First-principles data

Task: estimate the HSE06+BSE result for tetragonal cesium strontium chloride.
Answer: index of refraction at 589 nm (excitons included) 1.771

Task: estimate the r2SCAN meta-GGA result for TiV2 in Fd-3m (remark: without LO-TO splitting).
Answer: top zone-centre optical mode 310 cm^-1

Task: estimate the DFT (PBEsol) result for CoAuAg2 in R3m.
Answer: DOS within ~0.2 eV of E_F 0.798 states/eV per atom, mean carrier speed at the Fermi energy 3.853 10⁵ m/s, degree of spin polarisation around E_F -65.56 % and highest spin moment of any atom 1.806 μ_B

Q: What does r2SCAN+rVV10 give for RbNiAsF6 in P3 (on the lattice of RbNiSbF6) (remark: doubtful: it relaxed to a cell whose proportions differ from the given one's by over 8%)?
A: The net magnetic moment μ is 0.22 μB/atom.

Q: What does PBE0 give for Ag2CdGeTe3Se in Cm?
A: The energy of mixing ΔE_mix (reference states: Ag2CdGeTe4 and Ag2CdGeSe4, both in space group I-42m) is 6.805 meV per atom.

Task: estimate the HSEsol+SOC result for ZrGe2 in Fddd.
Answer: DOS within ~0.2 eV of E_F 0.259 states/eV per atom

Task: estimate the OFR2 result for C4VMo7 in P3m1.
Answer: formation enthalpy -0.19 eV atom⁻¹

Task: estimate the HSE06 hybrid DFT result for BaPd2P4 in I4/mmm (on the lattice of BaNi2P4).
Answer: DOS within ~0.2 eV of E_F 0.180 states/eV per atom

Task: estimate the r2SCAN+D3(BJ)-ATM result for BaPdGe3 in I4mm.
Answer: V/N 21.5 Å3/atom

Q: What does DD-RSH-CAM give for tetragonal SrHfO3 in I4/mcm?
A: The calculated direct band gap is 7.044 eV.
Experiment gives SrHfO3 (Pnma) a band gap of 6.1 eV (film, spectroscopic ellipsometry).

Task: estimate the r2SCAN+rVV10 result for Cd6SSe2Te3 in Pm.
Answer: hole effective mass (harmonic mean over directions) 0.228 m_0

Q: What does r2SCAN meta-GGA give for LaSc2NC2 in P-3m1?
A: The lowest zone-centre optic mode frequency (negative when imaginary) is 118.3 cm^-1.